Simulation summary

According to LDA, Pb2InN (Cmcm) has an energy of formation of 0.19 eV/atom.

According to PBEsol, GeSi₂ (Imm2) ((001)-plane biaxial strain: +1.6%) has a lowest optical phonon at the zone centre (negative if imaginary) of 99.44 cm⁻¹.

According to PET-MAD-S 1.6+D3(BJ) (machine-learned potential), Al₄Se₃S (P3m1) has a volume of 24.1 Å³/atom.

According to LDA, MnZn₃ (Pm3̄m) (remark: not the ground state) has a density of states within about 0.2 eV of the Fermi level of 0.479 states/eV per atom, a mean Fermi velocity of 3.990 10⁵ m/s, a spin polarisation near the Fermi level of 13.88 % and a largest spin moment on one atom of 1.829 μB. Experimentally, MnZn3 (α) has an ordered moment of 2.5 μB (for Mn, neutron diffraction).

According to r²SCAN, BaFe₂HfO₆ (R32) has a largest spin moment on one atom of 4.119 μB.

According to LDA, Co₂P (Fm3̄m) ((001)-plane biaxial strain: +2.25%) has a volume of 11.2 Å³/atom. Measurements on unstrained Co2P (Pnma) find a volume of 10.92 Å³/atom (diffraction).

At the rev-vdW-DF2 level, Ta₂Si₄C₃Ge₃ (P3m1) shows a density of 6.613 g/cm³, a mean distance to the nearest neighbour of 2.101 Å, a lattice constant a of 3.225 Å, a lattice constant c of 20.30 Å and a mean distance from the Ta site to its first shell of neighbours of 2.197 Å.

At the PBE level, CoNiSi₄ (P4/mmm) ((001)-plane biaxial strain: -2.4%) shows a lattice constant a of 3.710 Å, a lattice constant c of 5.553 Å, a density of 4.997 g/cm³, a mean distance to the nearest neighbour of 2.306 Å, a shortest distance from Si to its first shell of neighbours of 2.300 Å and a longest distance from Si to its first shell of neighbours of 2.831 Å.

At the LDA level, Mo₆AlGe (Pm3̄) shows a density of states within about 0.2 eV of the Fermi level of 0.499 states/eV per atom.

According to PBE, Zn3CTe (Pmmm) (at 8 GPa) has a density of states within about 0.2 eV of the Fermi level of 0.203 states/eV per atom.

According to r²SCAN, TaW₃GeSi₇ (Cm) (ε_[010] = +4.5%, uniaxial) has a volume of 14.2 Å³/atom.

According to LAK, CsCl-type MnRh has a net moment of 2.14 μB/atom.

At the revTPSS level, Au₃Ge (Fm3̄m) (under 15 GPa) shows a density of states within about 0.2 eV of the Fermi level of 0.168 states/eV per atom and a mean Fermi velocity of 12.44 10⁵ m/s.

At the PBEsol level, Fe₂Co₃Ga (P4/mmm) shows a volume of 11.1 Å³/atom.

According to HSE06, alpha-GeTe (R3m) (-0.8% biaxial strain in the (10-10) plane) has a calculated band gap of 0.51 eV. Measurements on unstrained GeTe (R3m) find an optical gap of 0.8 eV (crystalline, approximate absorption edge, probably Burstein-shifted above the true gap).

According to LDA, 4H-SiC (P6₃mc) (starting from P63mc structure 2) (remark: doubtful: it includes the strain energy of another functional's geometry) has an energy relative to the P3m1 structure of -0.35 meV/atom.